Bulk modulus, by material and method

### CaCu5-type LaCo5
| source | value | notes |
|---|---|---|
| lab | 104 GPa | hexagonal CaCu5-type, powder, 300 K, angle-dispersive synchrotron x-ray diffraction in diamond anvil cell |
| r2SCAN | 125 GPa | calculated |

### alpha-Li3AlH6
| source | value | notes |
|---|---|---|
| lab | 32 GPa | powder, synchrotron X-ray diffraction in a diamond anvil cell |
| r2SCAN | 37 GPa | calculated |
| r2SCAN+rVV10 | 38 GPa | calculated |

### SiO2 (P3121)
| source | value | notes |
|---|---|---|
| lab | 36.5 GPa | quartz |
| r2SCAN+rVV10 | 43 GPa | calculated |

### Ca3Ga2Ge3O12 garnet
| source | value | notes |
|---|---|---|
| lab | 165 GPa | garnet, single crystal, from measured elastic constants, Brillouin scattering |
| PBEsol | 140 GPa | calculated |
| r2SCAN | 148 GPa | calculated |

### body-centered cubic K
| source | value | notes |
|---|---|---|
| lab | 3.2 GPa | experimental value quoted from Kittel's table |
| lab | 3.18 GPa | bcc |
| lab | 3.3 GPa | bcc |
| vdW-DF-cx | 3.28 GPa | calculated |
| PBEsol | 3.74 GPa | calculated |
| PBE | 3.63 GPa | calculated |
| r2SCAN | 3.49 GPa | calculated |
| LDA | 4.51 GPa | calculated |
| PBE+D4 | 6.63 GPa | calculated |
| HSEsol | 3.62 GPa | calculated |
| HSE06 | 3.52 GPa | calculated |

### chalcopyrite ZnSnSb2
| source | value | notes |
|---|---|---|
| lab | 52.6 GPa | polycrystal, from pulse-echo speeds of sound extrapolated to zero porosity |
| MACE-MPA-0 (machine-learned potential) | 44.63 GPa | calculated |
| PBE | 41.54 GPa | calculated |
| WC | 48 GPa | calculated |
| PBEsol | 47.23 GPa | calculated |
| PET-OMAD-S (machine-learned potential) | 43.85 GPa | calculated |
| GAM | 32.82 GPa | calculated |
| LDA | 50.51 GPa | calculated |
| r2SCAN | 48 GPa | calculated |

### zircon DyVO4
| source | value | notes |
|---|---|---|
| lab | 140 GPa | from the elastic constants |
| lab | 118 GPa | powder, high-pressure X-ray diffraction in boron nitride |
| HSE06 | 140 GPa | calculated |
| RPBE | 115 GPa | calculated |
| MS2 | 143 GPa | calculated |
| vdW-DF2 | 126 GPa | calculated |
| r2SCAN+D3 | 149 GPa | calculated |
| PBE | 129 GPa | calculated |
| r2SCAN | 145 GPa | calculated |
| PBEsol | 143 GPa | calculated |

### Fe2TiO4 (Fd-3m)
| source | value | notes |
|---|---|---|
| lab | 121 GPa | spinel |
| lab | 144 GPa | spinel (low-pressure phase), powder, 300 K, equation-of-state fit to XRD volumes |
| PET-OMat-S (machine-learned potential) | 153.4 GPa | calculated |
| PBEsol | 192.2 GPa | calculated |

### NiAs-type FeO
| source | value | notes |
|---|---|---|
| lab | 172 GPa | B8 (NiAs type), 900 K, nonstoichiometric FexO, high-pressure phase, extrapolated to zero pressure, diamond-anvil synchrotron XRD |
| r2SCAN+rVV10 | 222 GPa | calculated |

### K4Si23 clathrate
| source | value | notes |
|---|---|---|
| lab | 86 GPa | clathrate, 298 K, XRD |
| r2SCAN | 80 GPa | calculated |

### Cr (Im-3m)
| source | value | notes |
|---|---|---|
| lab | 160.2 GPa | - |
| lab | 160 GPa | bcc |
| lab | 160.3 GPa | 293 K |
| lab | 162 GPa | bcc, 298 K, from elastic constants |
| PBE | 259.5 GPa | calculated |
| PBEsol | 284.6 GPa | calculated |
| HSEsol | 110 GPa | calculated |
| optB86b-vdW | 216 GPa | calculated |
| HSE06 | 89 GPa | calculated |
| LDA | 303 GPa | calculated |
| r2SCAN | 108 GPa | calculated |
| BEEF-vdW | 156 GPa | calculated |

### rock-salt BaS (Fm-3m)
| source | value | notes |
|---|---|---|
| lab | 55.1 GPa | powder, isothermal, pressure derivative assumed 5.5, static compression |
| lab | 55.6 GPa | - |
| MACE-MPA-0 (machine-learned potential) | 44.2 GPa | calculated |
| PBE | 41.89 GPa | calculated |
| vdW-DF3-opt2 | 46.2 GPa | calculated |
| r2SCANh | 44.7 GPa | calculated |
| r2SCAN+rVV10 | 47 GPa | calculated |
| HSE06 | 44.15 GPa | calculated |
| LDA | 51.04 GPa | calculated |
| PBEsol | 46.56 GPa | calculated |

### chalcopyrite CuInS2 (I-42d)
| source | value | notes |
|---|---|---|
| lab | 75 GPa | - |
| lab | 71.1 GPa | chalcopyrite |
| PET-OMAD-S (machine-learned potential) | 72.51 GPa | calculated |
| PBEsol | 75.76 GPa | calculated |
| LDA | 82.18 GPa | calculated |
| r2SCAN | 74 GPa | calculated |
| PET-OMat-S (machine-learned potential) | 64.48 GPa | calculated |
| r2SCAN+rVV10 | 77 GPa | calculated |
| HSE06 | 68 GPa | calculated |

### Yb2Ti2O7 (Fd-3m)
| source | value | notes |
|---|---|---|
| lab | 219 GPa | high-pressure X-ray diffraction |
| LDA | 205 GPa | calculated |
| r2SCAN+D3 | 208 GPa | calculated |
| r2SCAN | 203 GPa | calculated |
| revPBE | 162 GPa | calculated |
| HSE06 | 211 GPa | calculated |
| PBE | 173 GPa | calculated |
| PBE0 | 212 GPa | calculated |
| SCAN | 208 GPa | calculated |

### B1 BaTe
| source | value | notes |
|---|---|---|
| lab | 29.4 GPa | - |
| lab | 35.8 GPa | - |
| PBE | 28.64 GPa | calculated |
| AFQMC on the volume (with the RPA's size correction and r2SCAN+rVV10's curve) | 32 GPa | calculated |
| PET-OMat-S (machine-learned potential) | 28.04 GPa | calculated |
| r2SCAN | 30.75 GPa | calculated |
| PET-OMAD-S (machine-learned potential) | 30.05 GPa | calculated |
| HSE06 | 30.23 GPa | calculated |
| PET-OMat-S+D3(BJ) (machine-learned potential) | 30.7 GPa | calculated |
| LDA | 35.48 GPa | calculated |

### hcp Co
| source | value | notes |
|---|---|---|
| lab | 191.4 GPa | 300 K |
| lab | 191 GPa | 298 K |
| lab | 186 GPa | 298 K |
| r2SCAN | 220.4 GPa | calculated |
| LDA | 272.9 GPa | calculated |
| PBEsol | 244.9 GPa | calculated |
| SevenNet-0 (machine-learned potential) | 77.01 GPa | calculated |
| RPBE | 195 GPa | calculated |
| r2SCAN0 | 125 GPa | calculated |
| PBE | 215 GPa | calculated |
| revPBE | 200 GPa | calculated |